Calculated properties

With HSE06 hybrid DFT, we obtain for BaY2Te4 in Pnma a theoretical band gap of 1.41 eV.
Calculations on Al₄GaMo in C222₁ with r2SCAN meta-GGA yield a theoretical band gap of 0.00 eV.
With HSE06 hybrid DFT, we obtain for Cu₃Po₂TaTe₂ in Cmm2 a theoretical band gap of 1.45 eV.
Calculations on Cu₂Y in Imma with r2SCAN+rVV10 yield a theoretical band gap of 0.00 eV. In the lab, it shows a band gap of 0 eV (a metal, no gap).
Calculations on P₄Pd₃Ru₃Sc in P6̄ with r2SCAN meta-GGA yield a theoretical band gap of 0.00 eV.
Calculations on ThGeO4 in I41/amd with r2SCAN meta-GGA yield a theoretical band gap of 4.63 eV.
With an optimally tuned hybrid, we obtain for Er₂(C₂O₄)(HPO₃)₂·4H₂O in P1̄ (remark: 4f levels left out) a theoretical band gap of 8.03 eV.
With HSE06 hybrid DFT, we obtain for cubic perovskite CaH₃K a theoretical band gap of 4.46 eV.
With HSE06+D3, we obtain for wurtzite AlP in P6₃mc a theoretical band gap of 2.64 eV. When AlP (F-43m) is measured, the band gap is 2.5 eV.
With GGA-PBE, we obtain for HgIn in R3̄m a theoretical band gap of 0.00 eV. In the lab, it shows a band gap of 0 eV (a metal, no gap).
Calculations on O₄SSc₄Se in Pmmn with HSE06 hybrid DFT yield a theoretical band gap of 2.65 eV.
Calculations on Ba₅Nb₂O₁₀ in Cmc2₁ with HSE06 hybrid DFT yield a theoretical band gap of 4.17 eV.
Calculations on K2Sn2S5 in C2/c with HSE06+D3 yield a theoretical band gap of 2.54 eV. In experiments on K2Sn2S5 (C2/c), the band gap is 2.36 eV (monoclinic).
Calculations on CHfLu₃N₃ in R3m with HSE06 hybrid DFT yield a theoretical band gap of 0.00 eV.
With r2SCAN meta-GGA, we obtain for thiospinel CuIr₂S₄ in Fd3̄m a theoretical band gap of 0.00 eV. In experiments on CuIr2S4 (triclinic charge-ordered low-temperature phase, P-1), the band gap is 0.15 eV (single crystal, infrared reflectance).
With r2SCAN meta-GGA, we obtain for Bi₂LaPd in P4/nmm a theoretical band gap of 0.00 eV.